{"compound": "Mn₂Rh₄PtAlB₂", "space_group": "P4/mbm, tetragonal", "system": "nonmagnetic calculation", "method": "r2SCAN meta-GGA", "formation energy [eV per atom]": -0.10}
{"compound": "VNS₄", "space_group": "P1̄, triclinic", "method": "r²SCAN+rVV10", "volume [Å³ per atom]": 21.1}
{"compound": "Ca₂Ag₃Al₁₄", "space_group": "R3̄m, rhombohedral", "method": "r2SCAN meta-GGA", "density [g/cm³]": 3.72, "energy above competing phases [meV/atom]": 81, "cohesive energy [eV/atom]": 3.40, "states at Fermi level [per eV per atom]": 0.41}
{"compound": "CaB₂C₄", "space_group": "Amm2, orthorhombic", "method": "r2SCAN meta-GGA", "density [g/cm³]": 2.30, "energy above competing phases [meV/atom]": -13, "cohesive energy [eV/atom]": 6.74}
{"compound": "Zr₂Mn₄BeN₂", "space_group": "Ama2, orthorhombic", "method": "r²SCAN+rVV10", "largest atomic moment [μB]": 3.67, "magnetisation [T]": 0.04, "size of the spin polarisation at Fermi level [%]": 2, "lead of parallel spins over the best other order [meV per magnetic atom]": -210}
{"compound": "GdBe2", "space_group": "Fd-3m", "method": "r²SCAN+rVV10", "largest atomic moment [μB]": 7.15, "magnetisation [T]": 0.00, "size of the spin polarisation at Fermi level [%]": 0.0, "lead of parallel spins over the best other order [meV per magnetic atom]": -63}
{"compound": "LaIrBH", "space_group": "P4/nmm, tetragonal", "method": "r2SCAN meta-GGA", "volume [Å³ per atom]": 15.3}
{"compound": "LiLuW₂O₈", "space_group": "P2/c, monoclinic", "method": "HSE06 hybrid DFT", "formation energy [eV per atom]": -2.55}
{"compound": "PbBiO₂Cl", "space_group": "I4mm, tetragonal", "method": "HSE06+D3", "volume [Å³ per atom]": 18.6, "expt.": "PbBiO2Cl (Cmcm): volume 19.49 Å³/atom (diffraction)"}
{"compound": "Ti₃Nb₂RhSn₃", "space_group": "P6₃/mcm, hexagonal", "method": "r2SCAN meta-GGA", "volume [Å³ per atom]": 18.3}
{"compound": "As2Te3", "space_group": "C2", "method": "rev-vdW-DF2", "density [g/cm³]": 6.03, "energy above competing phases [meV/atom]": 59, "states at Fermi level [per eV per atom]": 0.37, "expt.": "As2Te3 (monoclinic, C2/m): density 6.25 g/cm³"}
{"compound": "VOF", "space_group": "Pnma, orthorhombic", "method": "r²SCAN+U fit to orders, mean field", "mean-field Curie temperature by the fit to orders [K]": 424}
{"compound": "Ba₂NiCoO₆", "space_group": "C2/m, monoclinic", "method": "r²SCAN+U", "largest atomic moment [μB]": 0.94, "magnetisation [T]": 0.00, "lead of parallel spins over the best other order [meV per magnetic atom]": -1}
{"compound": "α-PbSnF₄", "space_group": "P4/nmm, tetragonal", "method": "optB86b-vdW", "formation energy [eV per atom]": -2.41}
{"compound": "MgV₂Ni₃Sb₃", "space_group": "Imm2, orthorhombic", "method": "r2SCAN meta-GGA", "density [g/cm³]": 7.11, "energy above competing phases [meV/atom]": 24, "cohesive energy [eV/atom]": 3.95, "states at Fermi level [per eV per atom]": 0.48}
{"compound": "Pb₄SBr₆", "space_group": "Imm2, orthorhombic", "method": "r²SCAN+rVV10", "volume [Å³ per atom]": 30.5}
{"compound": "SrMnTc₂O₆", "space_group": "R3, rhombohedral", "system": "transition: Curie", "method": "r²SCAN+U fit to orders, Monte Carlo", "Curie temperature by the fit to orders [K]": 640}
{"compound": "Cs₂VO₃", "space_group": "Cmcm, orthorhombic", "method": "r²SCAN+U+rVV10", "volume [Å³ per atom]": 18.9}
{"compound": "Cs₂CuBeF₆", "space_group": "R3̄m, rhombohedral", "method": "r2SCAN meta-GGA", "remark": "the magnetic order is undecided", "magnetic moment [μB per atom]": 0.00}
{"compound": "Mg4Mn2TiO8", "space_group": "I4/mmm", "method": "HSE06 hybrid DFT", "magnetic moment [μB per atom]": 0.00}
{"compound": "BaGdAu₂Ge₂", "space_group": "P3̄m1, trigonal", "method": "r2SCAN meta-GGA", "formation energy [eV per atom]": -0.81}
{"compound": "KCl₂", "space_group": "C2/m, monoclinic", "method": "r2SCAN meta-GGA", "magnetic moment [μB per atom]": 0.00}
{"compound": "BaB₂O₄", "space_group": "P2₁/c, monoclinic", "method": "r²SCAN+rVV10", "volume [Å³ per atom]": 11.1, "expt.": "BaB2O4 (R3c): volume 13.88 Å³/atom (223 K, diffraction)"}
{"compound": "MnCuAl₅", "space_group": "Cmc2₁, orthorhombic", "method": "r2SCAN meta-GGA", "remark": "the magnetic order is undecided", "magnetic moment [μB per atom]": 0.24}